monoclinic HfNbS4 in P2/m, no. 10
functional: r²SCAN+rVV10
volume: 21 Å³/atom

rhombohedral PdPt4Te8 in R-3m, no. 166
functional: r²SCAN+rVV10
volume: 26 Å³/atom

monoclinic Mg2Mn12As7 in Pm, no. 6
functional: r2SCAN
volume: 16 Å³/atom

orthorhombic NaMnVO4 in Cmcm, no. 63
functional: r²SCAN+U
volume: 12 Å³/atom
experimental value: NaMnVO4 (Pnma): volume 12.49 Å³/atom (293 K, diffraction)

tetragonal Ni9PdAl2 in P4/mmm, no. 123
functional: r2SCAN
volume: 11 Å³/atom

rhombohedral Tl2Ba(SeO3)2 in R-3m, no. 166
functional: r²SCAN+rVV10
volume: 27 Å³/atom

C3H7N2NaO5 in P212121
functional: r²SCAN+rVV10
volume: 9 Å³/atom
experimental value: volume 9.22 Å³/atom (100 K, diffraction)

rhombohedral CsBiIn2Br6 in R3, no. 146
functional: r²SCAN+rVV10
volume: 40 Å³/atom